Computed values

MACE-MPA-0+D3(BJ) (machine-learned potential) predicts that tetragonal Ca2TiSnO6 in P4mm (remark: without LO-TO splitting) has a highest optical phonon frequency at Γ of 816 cm^-1.
GGA-PBEsol predicts that tetragonal ScCu2 in I4/mmm (pressurized to 10 GPa) (remark: without LO-TO splitting) has a highest optical phonon frequency at Γ of 299 cm^-1.
Experimentally, unstrained LiZnP (F-43m) has a highest zone-centre phonon of 363 cm⁻¹ (Raman scattering). GGA-PBEsol predicts that cubic LiZnP in F-43m (+0.75% uniaxial strain parallel to [110]) (remark: without LO-TO splitting) has a highest optical phonon frequency at Γ of 379 cm^-1.
CHGNet 0.3.0 (machine-learned potential) gives cubic LaAg in Pm-3m (remark: without LO-TO splitting) a highest optical phonon frequency at Γ of 69 cm^-1.
PET-OMat-S (machine-learned potential) predicts that cubic Ac2ZnPb in Fm-3m (remark: without LO-TO splitting) has a highest optical phonon frequency at Γ of 85 cm^-1.
GGA-PBE gives V2SiC in P4/mmm (remark: without LO-TO splitting) a highest optical phonon frequency at Γ of 539 cm^-1.
MACE-MPA-0 (machine-learned potential) predicts that trigonal Hf3MoNb2N6 in P-3m1 (remark: without LO-TO splitting) has a highest optical phonon frequency at Γ of 497 cm^-1.
r²SCAN gives rhombohedral Cd5S2SeTe2 in R3m (-0.75% uniaxial strain parallel to [0001]) (remark: without LO-TO splitting) a highest optical phonon frequency at Γ of 285 cm^-1.
GGA-PBE predicts that orthorhombic MgZnF4 in Cmmm ([010]–[001] shear strain: +4.5%) (remark: without LO-TO splitting) has a highest optical phonon frequency at Γ of 493 cm^-1.
EAM (force field) predicts that tetrataenite (NiFe) (-4.5% (001) biaxial strain) (remark: without LO-TO splitting) has a highest optical phonon frequency at Γ of 480 cm^-1.
PET-OMAD-S (machine-learned potential) gives orthorhombic Ta2ZnSn in Pmmm (-0.8% (001) biaxial strain) (remark: without LO-TO splitting) a highest optical phonon frequency at Γ of 211 cm^-1.
LDA gives tetragonal Ti2AgIn in P4mm (remark: without LO-TO splitting) a highest optical phonon frequency at Γ of 270 cm^-1.
LDA predicts that trigonal GeSSe in P-3m1 (remark: without LO-TO splitting) has a highest optical phonon frequency at Γ of 381 cm^-1.
GGA-PBEsol predicts that monoclinic Ta2As3P in Cm (-2% uniaxial strain parallel to [001]) (remark: without LO-TO splitting) has a highest optical phonon frequency at Γ of 354 cm^-1.
GGA-PBE gives LiNiGa2 in Fm-3m (remark: without LO-TO splitting) a highest optical phonon frequency at Γ of 405 cm^-1.
SevenNet-0 (machine-learned potential) gives B20 CoGe (pressurized to 15 GPa) (remark: without LO-TO splitting) a highest optical phonon frequency at Γ of 295 cm^-1.